Simulation summary

Formula  Symmetry  Functional  Remark  Result  measured
cubic Ti<sub>6</sub>InSb  Pm-3  r2SCAN meta-GGA  -  maximum local magnetic moment 0.82 μ_B; magnetic polarization J 0.56 T; magnitude of the spin polarization at the Fermi level 4 %; energy gain of the FM state over the most stable alternative spin configuration 10 meV per magnetic atom  -
monoclinic GeV<sub>2</sub>O<sub>6</sub>  C2/m  r2SCAN+U  -  maximum local magnetic moment 0.77 μ_B; magnetic polarization J 0.00 T; energy gain of the FM state over the most stable alternative spin configuration -1 meV per magnetic atom  -
orthorhombic Fe<sub>2</sub>Rh<sub>3</sub>Sn  Cmmm  r2SCAN meta-GGA  -  maximum local magnetic moment 3.41 μ_B; magnetic polarization J 0.00 T; magnitude of the spin polarization at the Fermi level 0.00 %; energy gain of the FM state over the most stable alternative spin configuration -9 meV per magnetic atom  -
orthorhombic SrOsO<sub>3</sub>  Pnma  r2SCAN meta-GGA  -  maximum local magnetic moment 0.99 μ_B; magnetic polarization J 0.38 T; magnitude of the spin polarization at the Fermi level 93 %; energy gain of the FM state over the most stable alternative spin configuration 45 meV per magnetic atom  -
orthorhombic Sr<sub>4</sub>Fe<sub>4</sub>O<sub>11</sub>  Cmmm  r2SCAN+U  -  maximum local magnetic moment 3.84 μ_B; magnetic polarization J 0.00 T; energy gain of the FM state over the most stable alternative spin configuration -119 meV per magnetic atom  ordered moment 3.55 μB (for Fe, the largest, as the other Fe site stays paramagnetic)
orthorhombic NiIr<sub>2</sub>  Pnma  HSE06 hybrid DFT  the magnetic order is undecided  maximum local magnetic moment 1.10 μ_B; magnetic polarization J 0.51 T; energy gain of the FM state over the most stable alternative spin configuration 40 meV per magnetic atom  -
orthorhombic Ti<sub>2</sub>O<sub>3</sub>  Pca2<sub>1</sub>  r2SCAN+U  the magnetic order is undecided  maximum local magnetic moment 0.69 μ_B; magnetic polarization J 0.00 T; energy gain of the FM state over the most stable alternative spin configuration -5.1 meV per magnetic atom  -
monoclinic Co<sub>2</sub>Pt<sub>3</sub>O<sub>8</sub>  C2/m  r2SCAN+U  -  maximum local magnetic moment 2.51 μ_B; magnetic polarization J 0.00 T; energy gain of the FM state over the most stable alternative spin configuration -9.5 meV per magnetic atom  -
Co7Ni8Ga  Cmmm  r2SCAN meta-GGA  -  maximum local magnetic moment 2.01 μ_B; magnetic polarization J 1.20 T; magnitude of the spin polarization at the Fermi level 71 %; energy gain of the FM state over the most stable alternative spin configuration 18 meV per magnetic atom  -
LaGdTi2O7  P21  r2SCAN+U  the magnetic order is undecided  maximum local magnetic moment 6.86 μ_B; magnetic polarization J 0.30 T; energy gain of the FM state over the most stable alternative spin configuration 0.0 meV per magnetic atom  -
CrBS3  R-3c  r2SCAN+rVV10  -  maximum local magnetic moment 2.63 μ_B; magnetic polarization J 0.00 T; energy gain of the FM state over the most stable alternative spin configuration -40 meV per magnetic atom  -
tetragonal Fe<sub>3</sub>Pd  P4/mmm  r2SCAN meta-GGA  -  maximum local magnetic moment 3.16 μ_B; magnetic polarization J 2.08 T; magnitude of the spin polarization at the Fermi level 64 %; energy gain of the FM state over the most stable alternative spin configuration 6 meV per magnetic atom  -
cubic CaNi<sub>3</sub>B  Pm-3m  r2SCAN meta-GGA  -  maximum local magnetic moment 0.26 μ_B; magnetic polarization J 0.15 T; magnitude of the spin polarization at the Fermi level 33 %; energy gain of the FM state over the most stable alternative spin configuration 6 meV per magnetic atom  -
Cs3KGe  I-43m  r2SCAN meta-GGA  -  maximum local magnetic moment 0.03 μ_B; magnetic polarization J 0.00 T; magnitude of the spin polarization at the Fermi level 0.00 %  -
1T-LiTiS<sub>2</sub>  P-3m1  r2SCAN meta-GGA  the magnetic order is undecided  maximum local magnetic moment 0.67 μ_B; magnetic polarization J 0.16 T; magnitude of the spin polarization at the Fermi level 37 %; energy gain of the FM state over the most stable alternative spin configuration 2 meV per magnetic atom  -
FeNi4Cu  C2/m  r2SCAN meta-GGA  -  maximum local magnetic moment 3.09 μ_B; magnetic polarization J 0.99 T; magnitude of the spin polarization at the Fermi level 72 %; energy gain of the FM state over the most stable alternative spin configuration 50 meV per magnetic atom  -
tetragonal CaCuO<sub>2</sub>  P4/mmm  r2SCAN+U  -  maximum local magnetic moment 0.55 μ_B; magnetic polarization J 0.00 T  ordered moment 0.51 μB (for Cu)
hexagonal CoNi<sub>3</sub>  P6<sub>3</sub>/mmc  OFR2  -  maximum local magnetic moment 1.87 μ_B; magnetic polarization J 1.06 T; magnitude of the spin polarization at the Fermi level 80 %; energy gain of the FM state over the most stable alternative spin configuration 61 meV per magnetic atom  CoNi3 (alloy, Fm-3m): ordered moment 1.9 μB (for Co, neutron diffuse scattering); CoNi3 (Fm-3m): saturation moment per atom 0.9 μB (extrapolated to 0 K and infinite field, magnetic induction)
Ba4NiO5  P4/nmm  r2SCAN+U  -  maximum local magnetic moment 1.62 μ_B; magnetic polarization J 0.00 T; energy gain of the FM state over the most stable alternative spin configuration -16 meV per magnetic atom  -
orthorhombic MnGeO<sub>4</sub>  Cmmm  HSE06 hybrid DFT  -  maximum local magnetic moment 2.56 μ_B; magnetic polarization J 0.00 T; energy gain of the FM state over the most stable alternative spin configuration -4 meV per magnetic atom  -
tetragonal Y<sub>2</sub>Rh  I4/mmm  r2SCAN meta-GGA  the magnetic order is undecided  maximum local magnetic moment 0.09 μ_B; magnetic polarization J 0.03 T; magnitude of the spin polarization at the Fermi level 6 %; energy gain of the FM state over the most stable alternative spin configuration 2 meV per magnetic atom  -
rhombohedral BeFeGeO<sub>4</sub>  R3  r2SCAN+U  -  maximum local magnetic moment 3.35 μ_B; magnetic polarization J 0.00 T; energy gain of the FM state over the most stable alternative spin configuration -1 meV per magnetic atom  -
rhombohedral V<sub>3</sub>MoO<sub>6</sub>  R3  r2SCAN+U  -  maximum local magnetic moment 1.61 μ_B; magnetic polarization J 0.00 T; energy gain of the FM state over the most stable alternative spin configuration -64 meV per magnetic atom  -
orthorhombic W<sub>3</sub>O<sub>6</sub>(P<sub>2</sub>O<sub>7</sub>)  Pnma  r2SCAN+rVV10  -  maximum local magnetic moment 0.14 μ_B; magnetic polarization J 0.03 T; magnitude of the spin polarization at the Fermi level 36 %; energy gain of the FM state over the most stable alternative spin configuration 5 meV per magnetic atom  -